Simulation summary

formula	symmetry	method	remark	result	experiment
Ga3AlN4	Pmn21	HSE06	-	calculated least direct gap 3.82 eV; calculated band gap with spin-orbit coupling 3.81 eV; density 5.45 g/cm³; energy above competing phases 2 meV/atom	Ga3AlN4 (alloy, P63mc): band gap 3.95 eV (film, 106 nm, 300 K, spectroscopic ellipsometry)
NiPt3S4	P42/m	HSE06	-	calculated least direct gap 1.49 eV	-
Ga1 Ge1 Se1	P3̄m1	HSE06	-	calculated least direct gap 0.76 eV; calculated band gap with spin-orbit coupling 0.66 eV	-
Bi2 S1 Se2	R3̄m	HSE06+D3	-	calculated least direct gap 0.55 eV; density 7.67 g/cm³; energy above competing phases 3 meV/atom	-
Ba1 H6 Mn1 Y1	F4̄3m	HSEsol	-	calculated least direct gap 2.21 eV; calculated band gap with spin-orbit coupling 1.94 eV; density 4.95 g/cm³; energy above competing phases 154 meV/atom	-
B3AsSe2	P3m1	HSE06	-	calculated least direct gap 2.87 eV	-
Al3 As4 Ga1	Pmn2₁	HSE06	-	calculated least direct gap 2.19 eV; calculated band gap with spin-orbit coupling 1.92 eV	Ga0.25Al0.75As (alloy, F-43m): smallest direct gap 2.42 eV (300 K, Schottky barrier photoresponse), band gap 2.0 eV (300 K, indirect, Schottky barrier photoresponse)
Cl2 O2 Tm1 Y1	P3m1	HSE06	4f levels left out	calculated least direct gap 6.29 eV	-
Cu1 La1 P2 Zn1	P3m1	HSE06	-	calculated least direct gap 1.34 eV	-
Hg1 Se3 Zn2	Imm2	HSE06	-	calculated least direct gap 1.36 eV	-
Be13 Cu2 Te14	R3m	HSE06	-	calculated least direct gap 2.19 eV	-
Ge1 K3 Li1 O4	Pbca	HSE06	-	calculated least direct gap 4.85 eV	-
Li1 N4 Ti1 V1 Zn1	I4̄	r2SCAN	-	calculated least direct gap 2.44 eV	-
As1 Sb1 Zn2	Pca2₁	HSE06	-	calculated least direct gap 0.84 eV	-
Cd1 In1 Mg5 Na1 O8	P1̄	HSE06	-	calculated least direct gap 3.51 eV	-
Al2 C1 S1	R3̄m	HSE06	-	calculated least direct gap 3.98 eV	-
lithium peroxide	R3m	HSE06	-	calculated least direct gap 4.07 eV	Li2O2 (P63/mmc): optical gap 3.0 eV (powder, 295 K, UV/Vis diffuse reflectance)
BeSi2C2	R3m	HSE06	-	calculated least direct gap 1.85 eV	-
Ce1 Ge1 Hf1 O6	P312	r2SCAN	-	calculated least direct gap 1.86 eV; calculated band gap with spin-orbit coupling 1.74 eV	-
thallium bismuth telluride	Fd3̄m	HSE06	-	calculated least direct gap 0.75 eV	-
scandium carbodiimide	R3̄c	HSE06	-	calculated least direct gap 4.71 eV	-
Co4 Cu1 Nb3 Sn5 Zr2	I4̄m2	HSE06	-	calculated least direct gap 0.76 eV	-
Ge1 Pb2 Sn1 Te4	R3m	HSE06	-	calculated least direct gap 1.03 eV; density 7.15 g/cm³; energy above competing phases 32 meV/atom	-
Al2 Au2 O5 Sr3	I2₁3	r2SCAN	-	calculated least direct gap 1.96 eV	-